Computed values

Within PBE, the Pd₃Rh/Rh/Ir(111) heterostructure subjected to +1.4% strain at T = 50 °C is found to have a d-band center εd of -2.17 eV, a lowest swap energy with the first subsurface layer of 0.49 eV, an adsorption energy of CO of -1.95 eV, a metal–CO stretching frequency for on-top CO of 497 cm^-1 and a wavenumber of the C–O stretching vibration of CO adsorbed atop of 2019 cm^-1. Os(0001) with a lattice strain of +1% (25 °C, 1 Pa) was studied in RPBE (remark: counted from water less hydrogen), where its energy of oxygen in the adsorbed state equals -0.11 eV. wurtzite AlSb (P63mc) was studied in r²SCAN+D4, where its E_f equals -0.2 eV per atom. In experiments on AlSb (cubic, F-43m), the formation enthalpy is -50.2 kJ/mol (298 K). a tetragonal CaRhSi(0 0 1) slab (P4/nmm, #129) was studied in r2SCAN meta-GGA, where its workfunction equals 2.4 eV. Within r²SCAN+rVV10, nisbite (NiSb₂) is found to have a cell volume per atom of 21 Å³ per atom. In experiments on it, the volume is 20.95 Å³/atom (diffraction). orthorhombic ZrNiSb (Pnma, #62) was studied in r2SCAN meta-GGA, where its mass density equals 8.45 g/cm^3, its E_hull (compound itself excluded from the hull) equals 42 meV atom⁻¹, its cohesive energy equals 4.98 eV per atom and its Fermi-level density of states equals 0.48 per eV per atom. Within r²SCAN+rVV10, the (010) surface of LaWN3 (Pna21) is found to have a surface energy per unit area of 1.7 J/m². Within r²SCAN+rVV10, Li2Ce4N4S3 (I4/mmm) is found to have a mass density of 5.51 g/cm^3, an E_hull (compound itself excluded from the hull) of 59 meV atom⁻¹ and a cohesive energy of 5.60 eV per atom. Within r2SCAN meta-GGA, hexagonal ZrVAs (P6̄2m, #189) is found to have a maximum on-site magnetic moment of 1.46 μB, a saturation magnetic polarisation Js of 0.33 T, an abs(P(EF)) of 27 % and an energy by which FM order is favored over the best competing order of 65 meV per magnetic atom. Ti3As4Se2S4 (P-3m1) was studied in r2SCAN meta-GGA, where its mass density equals 4.15 g/cm^3, its E_hull (compound itself excluded from the hull) equals 5 meV atom⁻¹, its cohesive energy equals 4.25 eV per atom and its Fermi-level density of states equals 0.23 per eV per atom. tetragonal ZrNbSb (I4/mmm, #139) was studied in r2SCAN meta-GGA, where its net magnetic moment μ equals 0.0 μB per atom. orthorhombic BaMg₂Cu₃ (Cmmm, #65) was studied in r2SCAN meta-GGA, where its E_f equals 0.0 eV per atom.